{"formula": "ordered Cd₀.₅Zn₀.₅O", "sg": "P4̄m2, No. 115", "case": "-1.5% [100] uniaxial strain", "xc": "PET-MAD-S 1.6 (machine-learned potential)", "remark": "without LO-TO splitting", "highest Γ-point phonon frequency [1/cm]": 511}
{"formula": "HfNbSi₂", "sg": "Immm, No. 71", "xc": "PET-OMat-S (machine-learned potential)", "remark": "without LO-TO splitting", "highest Γ-point phonon frequency [1/cm]": 363}
{"formula": "NbSiC2", "sg": "P3m1", "xc": "SevenNet-0 (machine-learned potential)", "remark": "without LO-TO splitting", "highest Γ-point phonon frequency [1/cm]": 800}
{"formula": "Pb2TiSnO6", "sg": "I4mm", "xc": "GGA-PBEsol", "remark": "without LO-TO splitting", "highest Γ-point phonon frequency [1/cm]": 780}
{"formula": "NbMoSSe3", "sg": "P3m1", "xc": "GFN1-xTB (tight binding)", "remark": "without LO-TO splitting", "highest Γ-point phonon frequency [1/cm]": 350}
{"formula": "ordered Ba₀.₅Sr₀.₅MnO₃", "sg": "P6̄m2, No. 187", "xc": "CHGNet 0.3.0 (machine-learned potential)", "remark": "without LO-TO splitting", "highest Γ-point phonon frequency [1/cm]": 610}
{"formula": "TiNbRu₂", "sg": "Fm3̄m, No. 225", "case": "P = 15 GPa", "xc": "GGA-PBEsol", "remark": "without LO-TO splitting", "highest Γ-point phonon frequency [1/cm]": 239}
{"formula": "AlCu", "sg": "R3̄m, No. 166", "xc": "EAM (force field)", "remark": "without LO-TO splitting", "highest Γ-point phonon frequency [1/cm]": 303}
{"formula": "WCoNiSi₆", "sg": "P3m1, No. 156", "xc": "MACE-MPA-0 (machine-learned potential)", "remark": "without LO-TO splitting", "highest Γ-point phonon frequency [1/cm]": 392}
{"formula": "MoP", "sg": "P6̄m2, No. 187", "case": "-2% [112̄0] uniaxial strain", "xc": "GGA-PBEsol", "remark": "without LO-TO splitting", "highest Γ-point phonon frequency [1/cm]": 418, "lab value": "unstrained MoP (P-6m2): highest zone-centre phonon 409 cm⁻¹ (single crystal, Raman at room temperature)"}
{"formula": "ordered Al₀.₇₅In₀.₂₅", "sg": "Pm3̄m, No. 221", "case": "+0.75% biaxial strain parallel to (111)", "xc": "LDA", "remark": "without LO-TO splitting", "highest Γ-point phonon frequency [1/cm]": 250}
{"formula": "GaAlAsSb", "sg": "R3m", "xc": "LDA", "remark": "without LO-TO splitting", "highest Γ-point phonon frequency [1/cm]": 329}